{"formula": "Ni5Al3", "sg": "No. 65", "case": "Cu_Al (next to 4 Al and 8 Ni), 1 out of 12", "xc": "DFT-PBEsol", "density of states within about 0.4 eV of the Fermi level [states/eV per atom]": 0.402}
{"formula": "LaWN2", "sg": "No. 12", "xc": "SOGGA", "density of states within about 0.4 eV of the Fermi level [states/eV per atom]": 0.332}
{"formula": "Nb2RhCo", "sg": "No. 123", "case": "neutral v_Co, cell size N_atoms = 32", "xc": "DFT-HSE06", "density of states within about 0.4 eV of the Fermi level [states/eV per atom]": 0.778}
{"formula": "CaAg6Al6", "sg": "No. 12", "case": "neutral Ca_Ag (site 1 of 3), cell size N_atoms = 26", "xc": "DFT-PBEsol", "density of states within about 0.4 eV of the Fermi level [states/eV per atom]": 0.271}
{"formula": "RuPd5Pt3", "sg": "No. 44", "xc": "DFT (LDA)", "remark": "doubtful", "density of states within about 0.4 eV of the Fermi level [states/eV per atom]": 1.618, "largest spin moment on one atom [μB]": 0.000}
{"formula": "Heusler MnCo2Ge", "lab value": "ordered moment 3.25 μB (for Mn, XMCD)", "xc": "DFT-PBEsol", "density of states within about 0.4 eV of the Fermi level [states/eV per atom]": 0.402, "largest spin moment on one atom [μB]": 2.982}
{"formula": "Ta3V7Ge6", "sg": "P-62m", "case": "neutral Ta-on-V antisite (5-fold site), 32-atom cell", "xc": "DFT-PBEsol", "density of states within about 0.4 eV of the Fermi level [states/eV per atom]": 0.719}
{"formula": "Sr4Ag", "sg": "No. 166", "xc": "HSE03", "density of states within about 0.4 eV of the Fermi level [states/eV per atom]": 0.954}
{"formula": "BaRh2GaAs", "sg": "No. 107", "case": "Pb_As, 1 out of 5", "xc": "optPBE-vdW", "density of states within about 0.4 eV of the Fermi level [states/eV per atom]": 0.364}
{"formula": "Y2RhPd", "sg": "No. 123", "xc": "HSE03", "density of states within about 0.4 eV of the Fermi level [states/eV per atom]": 0.500}
{"formula": "Co7Pt", "sg": "Fm-3m", "xc": "MS-PBEl", "density of states within about 0.4 eV of the Fermi level [states/eV per atom]": 0.786, "spin polarisation near the Fermi level [%]": -61.88, "largest spin moment on one atom [μB]": 1.897}
{"formula": "YNiO3", "sg": "Pnma", "case": "Pd substituting for Y, 1 in 8", "xc": "r2SCAN+rVV10", "remark": "doubtful: the cells may differ in a second way, such as a distortion that only some of them made, so their differences needn't come from the stated change", "density of states within about 0.4 eV of the Fermi level [states/eV per atom]": 0.103, "spin polarisation near the Fermi level [%]": 84.15, "largest spin moment on one atom [μB]": 1.378}